Calculated properties

| crystal | symmetry | case | functional | result | experiment |
|---|---|---|---|---|---|
| tetragonal Zn2NCl | I-42d, no. 122 | - | r2SCAN+rVV10 | formation energy -0.67 eV/atom | - |
| orthorhombic RhY3 | Pnma, no. 62 | - | DFT-r2SCAN | density 5.63 g/cm³; energy above competing phases -7 meV/atom; cohesive energy 4.97 eV/atom; states at Fermi level 0.91 per eV per atom | - |
| hexagonal NaSbTe2 | P63/mmc, no. 194 | - | r2SCAN, of the electrons alone, at long wavelengths | refractive index 3.685; birefringence 1.334 | - |
| cubic barium oxide | F-43m, no. 216 | - | DFT-HSE06 | volume 25.8 Å³/atom | - |
| cubic Al3Li4Si3O12Cl | P-43n, no. 218 | - | DFT-r2SCAN | hydrostatic piezoelectric coefficient 0.0 pC/N; largest piezoelectric shear coefficient 4.5 pC/N; largest coupling of a shear thickness vibration 2.0 % | - |
| rhombohedral sodium azide | - | - | DFT-HSE06 | computed least direct gap 5.78 eV | - |
| cubic GaAgCs2Cl6 | Fm-3m, no. 225 | - | an optimally tuned hybrid (PBE-based) | tuned share of exact exchange at short range 40.7 %; spread of the Wannier function that it's tuned on 1.68 Å² | - |
| cubic rubidium cadmium fluoride | Pm-3m, no. 221 | - | DFT-r2SCAN | volume 17.3 Å³/atom | - |
| hexagonal AlCu42Ni8Pa14 | P-6, no. 174 | - | DFT-r2SCAN | density 11.02 g/cm³; energy above competing phases 23 meV/atom; states at Fermi level 0.59 per eV per atom | - |
| trigonal Ti4La4SrO15 | P321, no. 150 | (0001) surface plane | DFT-r2SCAN | ionization potential 5.46 eV | - |
| rhombohedral arsenic selenide | R-3m, no. 166 | - | vdW-DF3-opt2 | volume 23.0 Å³/atom | As2Se3 (P21/c): volume 25.62 Å³/atom (diffraction) |
| Sc3PbC | Pm-3m | - | DFT-PBEsol | density 6.43 g/cm³; states at Fermi level 0.50 per eV per atom | - |
| rhombohedral barium carbonate | R3m, no. 160 | - | DFT-r2SCAN | electronic permittivity 2.78; lowest optical vibration at Γ 151 cm⁻¹; highest vibration at Γ, with the longitudinal shift 1525 cm⁻¹; mean frequency of the polar vibrations 167 cm⁻¹ | - |
| tetragonal BeLiP | P4/nmm, no. 129 | - | an independent-particle absorption spectrum (r2SCAN+rVV10, shifted to HSE06's gap) | limiting solar efficiency of a film 100 nm thick 1.2 %; birefringence at 589 nm 0.148; refractive index at 589 nm 3.02; computed height of the onset of absorption above the band gap 1.27 eV | - |
| NaCa3N | P63/mmc | - | r2SCAN+rVV10 | formation energy -0.51 eV/atom | - |
| monoclinic Pb2Na2O3 | C2/m, no. 12 | - | G0W0 with spin-orbit coupling | computed band gap 3.86 eV | - |
| MgIr4Al3 | P4/mmm | - | DFT-PBEsol | resistivity at 300 K 1.7 μΩ cm | - |
| monoclinic TlCsSeS2 | Cc, no. 9 | - | DFT-r2SCAN | electronic permittivity by r2SCAN 5.86 | - |
| NaAlSnS4 | I-4 | - | DFT-HSE06 | computed least direct gap 3.91 eV | - |
| cubic GaCr2Sc | Fm-3m, no. 225 | - | r2SCAN+rVV10 | formation energy -0.28 eV/atom | - |
| Cu2TiAl | Fm-3m | - | phonons alone in r2SCAN, at 300 K | mean free path of electrons at 300 K in r2SCAN 7.6 nm | - |
| orthorhombic CdNO3Cl | Pna21, no. 33 | - | r2SCAN+rVV10 | density 3.66 g/cm³; energy above competing phases 34 meV/atom; cohesive energy 3.46 eV/atom | - |
| K3NaBaSb2 | R3m | - | r2SCAN+rVV10 | formation energy -0.72 eV/atom | - |
| tetragonal CdYGe | I4/mmm, no. 139 | - | DFT-r2SCAN | resistivity at 300 K of a square wire 8 nm wide in r2SCAN 34.3 μΩ cm | - |
| orthorhombic AlGa2InSb4 | Pmn21, no. 31 | - | DFT-HSE06 | computed least direct gap 0.75 eV | - |
| tetragonal PbBaI | P4/nmm, no. 129 | - | r2SCAN+rVV10 | volume 39.0 Å³/atom | - |
| C15 Zn2Mg | Fd-3m, no. 227 | wavelength: 250, thickness: 10 | DFT-PBEsol | least plasma energy over polarisations 6.36 eV; reflectance at 250 nm 84 %; plasmonic quality −ε1/ε2 at 250 nm 3.93; lightness L* 93; redness a* 1; yellowness b* -2 | - |
| KNaSn2O3 | Cm | - | DFT-PBEsol | depth of the polar well 41.4 meV per atom; barrier to reversing the polarisation 41.4 meV per atom | - |
| CsK2InP2 | Ibam | - | DFT-HSE06 | computed band gap 1.40 eV | - |
| tetragonal In2Sr4N | I41/amd, no. 141 | - | r2SCAN+rVV10 | density 4.76 g/cm³; energy above competing phases -27 meV/atom; cohesive energy 3.22 eV/atom; states at Fermi level 0.43 per eV per atom | density 4.69 g/cm³ (tetragonal, calculated from X-ray cell) |
| SbBr3 | P63/mmc | - | HSE06+D3 | magnetic moment 0.00 μB/atom | - |
| monoclinic Bi2Li4O5 | P2/c, no. 13 | - | DFT-r2SCAN | magnetic moment 0.00 μB/atom | - |